Computed values

SiSSe (space group P2), on the lattice of GeSSe by rev-vdW-DF2 (remark: doubtful: it relaxed to a cell whose proportions differ from the given one's by over 8%) => calculated electronic band gap 0.40 eV
Cs2LiCrH6 (space group P-3m1), using the Rb2LiCrH6 cell parameters by CAM-B3LYP => calculated electronic band gap 8.10 eV
CdSnCl6 (space group P312) by mTASK => calculated electronic band gap 3.04 eV
RbCaSbBr6 (space group P-31m) by PBEsol => calculated electronic band gap 1.09 eV
Mg2GeO4 (magnesium orthogermanate) (space group I-42d), +3% biaxial (001) strain at constant perpendicular cell length by DD-r2SCANH => calculated electronic band gap 6.65 eV; vs observed: Mg2GeO4 (spinel, Fd-3m): optical gap 5.1 eV (film, spectroscopic ellipsometry)
L12 Pt3Sn (space group Pm-3m), +1.8% shear strain between [110] and [001] by HSE06 => calculated electronic band gap 0.00 eV
alpha-tin(II) oxide, +1.2% shear deformation between [001] and [110] by rVV10 => calculated electronic band gap 0.38 eV; vs observed: unstrained SnO (P4/nmm): band gap 0.7 eV
TiGa2F8 (space group C2/m) by LDA => calculated electronic band gap 2.29 eV
MgB2GeO6 (space group R-3), at p = 4 GPa by DD-PBE0 => calculated electronic band gap 8.07 eV
BaCaSn2O6 (space group P4/mmm) by evGW0@r2SCAN => calculated electronic band gap 3.53 eV
V2ZrS4Te2 (space group P-3m1), using the Hf2ZrS4Te2 cell parameters by r2SCAN+rVV10 => calculated electronic band gap 0.00 eV
rock salt cadmium monosulfide, ε_biax = +3.6% in the (111) plane by PBEsol => calculated electronic band gap 0.00 eV; vs observed: unstrained CdS (hexagonal (greenockite)): band gap 2.42 eV (direct)
TiNiCu2 (space group P2_1/m), ε_biax = -1% in the (001) plane by PBEsol => calculated electronic band gap 0.00 eV
Mn2Ga2AlIn (space group Cm) by HSE06 => calculated electronic band gap 0.00 eV
Sn4Ge4SeSTe6 (space group Pm), +2% biaxial (001) strain at constant perpendicular cell length by PBE0 => calculated electronic band gap 1.40 eV
MgZn2O3 (space group P3m1), +2.4% uniaxial deformation along [11-20], cell otherwise fixed by HSE06 => calculated electronic band gap 2.73 eV; vs observed: MgZn2O3 (alloy, P63mc): band gap 3.99 eV (film, optical transmission)